Q: What does MACE-MPA-0 (machine-learned potential) give for a (11-20)-oriented surface of ferroelectric LiNbO3 in #161 (10.4 Å film)?
A: The E_surf is 0.94 J m⁻².

Task: estimate the PBEsol result for a neutral missing I atom (v_I) in rock-salt NaI (32-atom cell).
Answer: net magnetic moment of the simulation cell (spin only) 1 Bohr magnetons and maximum atom-resolved spin moment 0.010 Bohr magnetons

Q: What does PBEsol give for the (110) surface of NiRu in P4/mmm (10.9 Å film)?
A: The density of states within about 0.2 eV of the Fermi energy is 1.560 states/eV per atom.

Q: What does r2SCAN+rVV10 give for a (110)-oriented surface of PtSn4 in #68 (8.4 Å film)?
A: The work function Φ is 4.35 eV.
When PtSn4 (orthorhombic PtSn4, Ccce) is measured, the work function is 4.7 eV (film, (010) face, photoemission secondary electron cut-off).